Task: estimate the PBEsol+SOC result for NiPt in R-3m.
Answer: net magnetization 0.46 μ_B/atom
When Ni0.5Pt0.5 (alloy, Fm-3m) is measured, the saturation moment per atom is 0.22 μB (average moment per atom).

Task: estimate the MACE-MPA-0 (machine-learned potential) result for AlGa2O6Sc in R-3.
Answer: V/N 10.5 Å^3/atom

Q: What does M06-SX give for Ag2GeMgSe4 in I-4?
A: The calculated energy gap is 1.79 eV.

Task: estimate the PBEsol result for Br2IRb in P63/mmc (remark: without LO-TO splitting).
Answer: ω_max(Γ) 207 cm^-1

Task: estimate the sX-LDA result for BrLi in P42/mnm.
Answer: calculated energy gap 5.55 eV
As measured, BrLi (Fm-3m) has a band gap of 7.6 eV.

Task: estimate the r2SCAN result for GeMoSi in C2/c (in the unit cell of TiGeSi).
Answer: N(E) within ~0.2 eV of EF 0.144 states/eV per atom

Task: estimate the WC result for N3Sc2Y in P21/m (remark: doubtful: it includes the strain energy of another functional's geometry).
Answer: enthalpy of formation -2.22 eV/atom

Q: What does PET-OMAD-S (machine-learned potential) give for InAl4Sb3As2 in I-4m2?
A: The V/N is 27.6 Å^3/atom.

Q: What does PBEsol give for AsIr2O8P in Imm2?
A: The net magnetization is 0.06 μ_B/atom.

Q: What does r²SCAN+D3(BJ) give for Ti2SSe3 in Pm?
A: The mean bond length between the Ti site and its 6 nearest neighbours is 2.513 angstrom.

Task: estimate the HISS result for LuO6SbZr in P312.
Answer: calculated energy gap 5.86 eV

Q: What does HSE06+D3(BJ) give for ZrSe3 in P21/m (+3% biaxial strain in the (001) plane)?
A: The calculated energy gap is 1.09 eV.
In experiments on unstrained ZrSe3 (ZrSe3 type, P21/m), the optical gap is 1.2 eV (optical absorption).

Task: estimate the LDA result for VTaSi in P4/nmm.
Answer: N(E) within ~0.2 eV of EF 0.803 states/eV per atom

Task: estimate the PET-OMAD-S (machine-learned potential) result for In3NaP2S2 in P-4m2 (remark: without LO-TO splitting).
Answer: ω_max(Γ) 332 cm^-1

Q: What does r2SCAN give for In3Ni2Sn3Sr2 in C2?
A: The V/N is 24.4 Å^3/atom.

Task: estimate the PBEsol result for Al3Ta2 in C2/m (in the unit cell of V2Al3).
Answer: e-ph coupling constant 0.409 and electronic mean free path ℓ at 300 K 6.988 nm

Q: What does HISS give for C2NTaZr2 in I4/mmm?
A: The calculated energy gap is 0.00 eV.

Q: What does PBEsol give for CdCu2SSe3Sn in Cm (ε_[010] = +3%, uniaxial)?
A: The lowest optical-branch frequency at the BZ center (negative for an imaginary mode) is 48.16 cm^-1.

Task: estimate the rVV10 result for ordered RuOI0.5Br1.5 in P1 (remark: doubtful: it relaxed to a cell whose proportions differ from the given one's by over 8%).
Answer: enthalpy of formation -0.83 eV/atom

Q: What does HSE06 give for AsLaTe in P4/nmm (remark: without LO-TO splitting)?
A: The ω_max(Γ) is 160 cm^-1.

Q: What does r2SCAN give for AsLuO8TaY in I-4m2?
A: The theoretical density is 6.586 g/cm³, the avg. NN distance rNN is 1.852 angstrom, the length of lattice vector a is 7.125 angstrom, the unit cell dimension c is 6.435 angstrom and the mean bond length between the Ta site and its 4 nearest neighbours is 1.839 angstrom.

Task: estimate the PBEsol result for O8PbSi2Sn in P2/m.
Answer: enthalpy of formation -1.92 eV/atom

Task: estimate the HSE06 result for Ga2AlNP2 in I-4m2 (-3% uniaxial strain along [001]).
Answer: calculated energy gap 1.78 eV

Q: What does PBEsol give for Ca4MgO5 in I4/m (remark: doubtful)?
A: The CBM effective mass is 0.59 m0.